First-principles data

In experiments on Ti (P63/mmc), the volume is 17.64 Å³/atom (diffraction).
Q: What does EAM (force field) give for fcc titanium?
A: The atomic volume is 17.9 Å^3/atom.